First-principles data

When KLiSe [P4/nmm] is calculated with r²SCAN+rVV10, the formation energy is -1.4 eV/atom.
When SrNiSi3 [I4mm] is calculated with r²SCAN, the formation energy is -0.4 eV/atom.
When CsCrCl3 [C2/c] is calculated with r²SCAN+U fit to orders, the Curie-Weiss temperature by the fit to orders is -155 K and the mean-field Néel temperature by the fit to orders is 149 K.
We ran r²SCAN on AlCrVSe4 [Pmc2_1] and found that its largest atomic moment is 2.95 μB, its magnetisation is 0.00 T and its lead of parallel spins over the best other order is -52 meV per magnetic atom.
When CsLaTiO4 [P2_1/m] is calculated with HSE06, the calculated band gap is 5.4 eV.
We ran r²SCAN on KCuF4 [I4/mcm] and found that its calculated least direct gap is 2.11 eV.
We ran r²SCAN+U on NiMnCrO4 [C2/c] and found that its density is 5.19 g/cm³ and its energy above competing phases is 59 meV/atom.
When Pd2PtSn [P4/mmm] is calculated with r²SCAN, the volume is 16 Å³/atom.
We ran r²SCAN on MgMnO3 [R3c] and found that its largest atomic moment is 2.50 μB, its magnetisation is 0.74 T and its lead of parallel spins over the best other order is 1 meV per magnetic atom. Experiment gives MgMnO3 (R-3) an ordered moment of 2.527 μB (for Mn, 3 K, powder neutron diffraction).
We ran DFT (r²SCAN) on Cd2Mn3O8 [C2/m] and found that its band gap of the r2SCAN run from which G0W0 starts is 1.78 eV.
We ran r²SCAN+rVV10 on TlNbOCl4 [C2] and found that its density is 4.53 g/cm³, its energy above competing phases is -9 meV/atom and its cohesive energy is 4.26 eV/atom.
We ran GGA-PBE on orthorhombic Mn2B and found that its largest atomic moment is 1.13 μB, its magnetisation is 0.00 T and its size of the spin polarisation at Fermi level is 0.0 %.